Sr2YFeO6 (Fm-3m) was studied in HSE06 (remark: not the ground state), where its largest spin moment on one atom equals 2.748 μB. Mg₄MnSe₂Te₃ (Imm2) (on the lattice of Cd4MnSe2Te3) was studied in r²SCAN+rVV10, where its largest spin moment on one atom equals 4.607 μB. Experimentally, unstrained NiWO4 (P2/c) has an ordered moment of 2.25 μB (single crystal, for Ni, single-crystal neutron diffraction). NiWO4 (P2/c) (-2% biaxial strain in the (001) plane) was studied in PBEsol+U (remark: not the ground state), where its largest spin moment on one atom equals 1.764 μB. vanadium(III) oxide bromide (VOBr) (Pmmn) was studied in HISS, where its largest spin moment on one atom equals 1.663 μB. BaCoSiO₆ (P312) was studied in HSE12s (remark: not the ground state; doubtful: the run may have ended in a false, metastable or unconverged electronic or spin state), where its largest spin moment on one atom equals 1.928 μB. Within LAK, NiSnF₆ (R3̄) (-1% uniaxial strain along [0001]) is found to have a largest spin moment on one atom of 1.805 μB. NiFBr (P2₁/m) was studied in HISS, where its largest spin moment on one atom equals 1.738 μB. In the lab, unstrained Ni2SiO4 (Pnma) shows an ordered moment of 2.08 μB (for Ni, 2 K, neutron powder diffraction). dinickel orthosilicate (Ni₂SiO₄) (Fd3̄m) (+1.6% biaxial strain in the (110) plane, other dimensions held) was studied in r²SCAN, where its largest spin moment on one atom equals 1.689 μB, its energy relative to the unstrained cell equals 7.488 meV/atom and its mean in-plane stress, positive in tension equals 7.783 GPa. Within PBEsol, KGdTe2 (R-3m) is found to have a largest spin moment on one atom of 6.955 μB. Measurements on RuBr3 (BiI3-type honeycomb, R-3) find an ordered moment of 0.74 μB (for Ru, 3 K, neutron powder diffraction). Within r²SCAN, ruthenium tribromide (RuBr₃) (C2/m) is found to have a largest spin moment on one atom of 0.809 μB. Within PBEsol+U, H4CuO2Br2 (C2/m) (remark: not the ground state) is found to have a largest spin moment on one atom of 0.696 μB. Within PBE0, zircon-type gadolinium(III) arsenate (+2.25% shear strain between [110] and [001]) is found to have a largest spin moment on one atom of 6.946 μB, an energy relative to the unstrained cell of 1.254 meV/atom and a shear stress of 1.313 GPa. Within BEEF-vdW, HfVSi₂O₇ (C2) (at 3 GPa) is found to have a largest spin moment on one atom of 2.636 μB. Within optB88-vdW, NbMoSeTe₃ (P3m1) (remark: doubtful: a missing or small moment may come from starting with too little spin, or none) is found to have a largest spin moment on one atom of 0.029 μB. Within HISS, AlV₃O₆ (R3) (remark: not the ground state) is found to have a largest spin moment on one atom of 1.681 μB. Within SCAN+rVV10, CoSnF₆ (R3̄) is found to have a largest spin moment on one atom of 2.766 μB. Within r²SCAN+D3(BJ)-ATM, Cs₂MoF₅ (P4/mmm) (-0.75% biaxial strain in the (001) plane) (remark: not the ground state) is found to have a largest spin moment on one atom of 1.939 μB, an energy relative to the unstrained cell of 0.305 meV/atom and a mean in-plane stress, positive in tension of -0.294 GPa. Within r²SCAN, CuGeF₆ (P1̄) (-1.5% biaxial strain in the (001) plane, other dimensions held) is found to have a largest spin moment on one atom of 0.818 μB, an energy relative to the unstrained cell of 1.198 meV/atom and a mean in-plane stress, positive in tension of -1.162 GPa. In experiments on Ba2LaRuO6 (P-1) at ambient pressure, the ordered moment is 1.96 μB (powder, for Ru, neutron diffraction). Within PBEsol, Ba2LaRuO6 (P-1) (at 8 GPa) (remark: not the ground state) is found to have a largest spin moment on one atom of 1.635 μB. Within r²SCAN+D3(BJ), Fr₂RhF₅ (P4/mmm) (-3% biaxial strain in the (001) plane) is found to have a largest spin moment on one atom of 0.000 μB, an energy relative to the unstrained cell of 5.730 meV/atom and a mean in-plane stress, positive in tension of -1.394 GPa. Within r²SCAN, Li₃RhO₄ (Cmmm) is found to have a largest spin moment on one atom of 0.928 μB. In experiments on NiMoO4 (C2/m), the ordered moment is 1.45 μB (for Ni, 1.5 K, neutron powder diffraction). Within TASK, wolframite-type NiMoO4 (P2/c) (remark: not the ground state) is found to have a largest spin moment on one atom of 1.692 μB. CaOsRuO6 (P312) (on the lattice of SrOsRuO6) was studied in r²SCAN (remark: doubtful), where its largest spin moment on one atom equals 1.514 μB. Experiment gives unstrained Cs2NaFeCl6 (Fm-3m) an ordered moment of 3.4 μB (for Fe, 1.5 K, neutron powder diffraction). Within LDA, cesium sodium iron chloride double perovskite (Fm3̄m) (+1.5% shear strain between [001] and [110]) is found to have a largest spin moment on one atom of 3.881 μB.